Simulation summary

## cubic barium silicofluoride (Fm3̄m)
DFT (r2SCAN) results
remark: has imaginary modes
electronic permittivity: 1.75
refractive index: 1.32
birefringence: 0.000
reflectance below the gap: 0.019
electronic polarisability: 7.48 Å³ per formula unit
highest polar longitudinal frequency: 808 cm-1

## orthorhombic barium monoaluminate (Ama2)
hybrid DFT (HSE06) results
electronic permittivity: 2.78
refractive index: 1.67
birefringence: 0.014
reflectance below the gap: 0.063
electronic polarisability: 9.25 Å³ per formula unit
observed: BaAl2O4 (P63): refractive index 1.683 (at 589 nm)

## tetragonal HfBaN₂ (P4/nmm)
hybrid DFT (HSE06) results
electronic permittivity: 5.98
refractive index: 2.45
birefringence: 0.037
reflectance below the gap: 0.176
electronic polarisability: 10.7 Å³ per formula unit

## Ag3F8 (P21/c)
r²SCAN and HSE06 results
electronic permittivity: 3.43
refractive index: 1.85
birefringence: 0.476
reflectance below the gap: 0.089
electronic polarisability: 16.0 Å³ per formula unit
highest polar longitudinal frequency: 620 cm-1

## MnPt3O8 (R-3m)
r²SCAN+rVV10 and HSE06 results
electronic permittivity: 6.65
ionic permittivity: 3.83
refractive index: 2.58
birefringence: 1.144
reflectance below the gap: 0.195
electronic polarisability: 21.5 Å³ per formula unit

## orthorhombic dicesium zinc tetrachloride (Pnma)
hybrid DFT (HSE06) results
electronic permittivity: 2.60
refractive index: 1.61
birefringence: 0.014
reflectance below the gap: 0.055
electronic polarisability: 18.6 Å³ per formula unit
observed: refractive index 1.59 (at 589 nm, middle principal value)

## monoclinic SbAsO₄ (P2₁/m)
hybrid DFT (HSE06) results
electronic permittivity: 3.73
refractive index: 1.93
birefringence: 0.226
reflectance below the gap: 0.101
electronic polarisability: 9.97 Å³ per formula unit

## wolframite-type scandium orthotantalate (P2/c)
hybrid DFT (HSE06) results
electronic permittivity: 4.32
refractive index: 2.08
birefringence: 0.089
reflectance below the gap: 0.123
electronic polarisability: 8.76 Å³ per formula unit

## rhombohedral NiTi₃Sn₂P₆O₂₄ (R3)
r²SCAN+U and HSE06 results
electronic permittivity: 3.46
ionic permittivity: 8.98
refractive index: 1.86
birefringence: 0.033
reflectance below the gap: 0.090
electronic polarisability: 50.2 Å³ per formula unit

## NaN3 (R-3m)
DFT (r2SCAN) results
electronic permittivity: 2.27
ionic permittivity: 2.30
refractive index: 1.51
birefringence: 0.404
reflectance below the gap: 0.041
electronic polarisability: 4.08 Å³ per formula unit
observed: electronic permittivity 2.2, refractive index 1.38 (in the basal plane), size of the birefringence 0.36 (at 589 nm)

## orthorhombic aluminium sulphide (Cmc2₁)
r²SCAN and r²SCAN+rVV10 results
electronic permittivity: 5.06
ionic permittivity: 3.90
refractive index: 2.25
birefringence: 0.247
reflectance below the gap: 0.148
electronic polarisability: 13.4 Å³ per formula unit

## Y3Ga5ZrO14 (P321)
DFT (r2SCAN) results
remark: has imaginary modes
electronic permittivity: 3.80
refractive index: 1.95
birefringence: 0.060
reflectance below the gap: 0.104
electronic polarisability: 32.7 Å³ per formula unit
highest polar longitudinal frequency: 751 cm-1

## triclinic CoY₆Br₁₀ (P1̄)
r²SCAN+rVV10 and HSE06 results
electronic permittivity: 5.13
ionic permittivity: 3.29
refractive index: 2.27
birefringence: 0.191
reflectance below the gap: 0.150
electronic polarisability: 70.9 Å³ per formula unit

## RuO2 (P21/c)
hybrid DFT (HSE06) results
electronic permittivity: 14.1
refractive index: 3.75
birefringence: 0.446
reflectance below the gap: 0.336
electronic polarisability: 5.93 Å³ per formula unit

## TaMnIrAl (F-43m)
DFT (r2SCAN) results
electronic permittivity: 24.0
ionic permittivity: 22.7
refractive index: 4.90
birefringence: 0.000
reflectance below the gap: 0.437
electronic polarisability: 11.9 Å³ per formula unit

## orthorhombic Hg₃Rb₂Se₄ (Ibam)
r²SCAN and r²SCAN+rVV10 results
electronic permittivity: 5.64
ionic permittivity: 20.1
refractive index: 2.38
birefringence: 0.226
reflectance below the gap: 0.166
electronic polarisability: 39.5 Å³ per formula unit

## MoP2O7 (Pa-3)
hybrid DFT (HSE06) results
electronic permittivity: 3.13
refractive index: 1.77
birefringence: 0.000
reflectance below the gap: 0.077
electronic polarisability: 14.1 Å³ per formula unit

## benitoite-type CaKP₃O₉
DFT (r2SCAN) results
electronic permittivity: 2.30
ionic permittivity: 2.75
refractive index: 1.52
birefringence: 0.000
reflectance below the gap: 0.042
electronic polarisability: 15.1 Å³ per formula unit

## rhombohedral Zn₄Se₃S (R3m)
DFT (r2SCAN) results
electronic permittivity: 6.16
ionic permittivity: 3.14
refractive index: 2.48
birefringence: 0.006
reflectance below the gap: 0.181
electronic polarisability: 26.5 Å³ per formula unit

## Ba2Pd(PO4)2 (C2/m)
hybrid DFT (HSE06) results
electronic permittivity: 2.83
refractive index: 1.68
birefringence: 0.121
reflectance below the gap: 0.065
electronic polarisability: 19.2 Å³ per formula unit

## orthorhombic barium perchlorate (Fddd)
hybrid DFT (HSE06) results
electronic permittivity: 2.48
refractive index: 1.57
birefringence: 0.031
reflectance below the gap: 0.050
electronic polarisability: 12.1 Å³ per formula unit

## tetragonal ZnBaAsF (P4/nmm)
DFT (r2SCAN) results
electronic permittivity: 6.95
ionic permittivity: 9.48
refractive index: 2.64
birefringence: 0.673
reflectance below the gap: 0.203
electronic polarisability: 13.6 Å³ per formula unit

## trigonal scandium oxysulphide (P3̄m1)
DFT (r2SCAN) results
electronic permittivity: 5.82
ionic permittivity: 12.1
refractive index: 2.41
birefringence: 0.008
reflectance below the gap: 0.171
electronic polarisability: 9.94 Å³ per formula unit

## orthorhombic Y₂NCl₃ (Pbcn)
hybrid DFT (HSE06) results
electronic permittivity: 3.86
refractive index: 1.97
birefringence: 0.085
reflectance below the gap: 0.106
electronic polarisability: 15.3 Å³ per formula unit

## HfO2 (P42/nmc)
DFT (r2SCAN) results
electronic permittivity: 4.73
refractive index: 2.17
birefringence: 0.109
reflectance below the gap: 0.137
electronic polarisability: 4.40 Å³ per formula unit
highest polar longitudinal frequency: 724 cm-1
observed: HfO2 (phase not stated): electronic permittivity 4 (from refractive index squared), refractive index 1.95 (infrared)

## monoclinic HgAgAsS₃ (Cc)
hybrid DFT (HSE06) results
electronic permittivity: 7.34
refractive index: 2.71
birefringence: 0.222
reflectance below the gap: 0.212
electronic polarisability: 22.0 Å³ per formula unit

## orthorhombic AuLaBaTeSe₂ (Cmcm)
r²SCAN and r²SCAN+rVV10 results
electronic permittivity: 7.22
ionic permittivity: 8.73
refractive index: 2.69
birefringence: 0.255
reflectance below the gap: 0.209
electronic polarisability: 29.8 Å³ per formula unit

## Bi2Ge2O7 (C2/m)
DFT (r2SCAN) results
electronic permittivity: 4.36
ionic permittivity: 15.9
refractive index: 2.09
birefringence: 0.145
reflectance below the gap: 0.124
electronic polarisability: 20.5 Å³ per formula unit

## triclinic Ti₁₁Ba₄O₂₆ (P1)
hybrid DFT (HSE06) results
electronic permittivity: 4.49
refractive index: 2.12
birefringence: 0.130
reflectance below the gap: 0.129
electronic polarisability: 68.6 Å³ per formula unit

## monoclinic ZnGeP₂O₈ (C2/m)
DFT (r2SCAN) results
electronic permittivity: 3.05
ionic permittivity: 9.44
refractive index: 1.75
birefringence: 0.040
reflectance below the gap: 0.074
electronic polarisability: 12.5 Å³ per formula unit

## perovskite NGO
hybrid DFT (HSE06) results
electronic permittivity: 4.24
refractive index: 2.06
birefringence: 0.033
reflectance below the gap: 0.120
electronic polarisability: 7.17 Å³ per formula unit
observed: electronic permittivity 4.22 (along b, polarized infrared reflectance)

## cubic ZnY₂S₄ (Fd3̄m)
DFT (r2SCAN) results
electronic permittivity: 5.81
ionic permittivity: 8.43
refractive index: 2.41
birefringence: 0.000
reflectance below the gap: 0.171
electronic polarisability: 24.3 Å³ per formula unit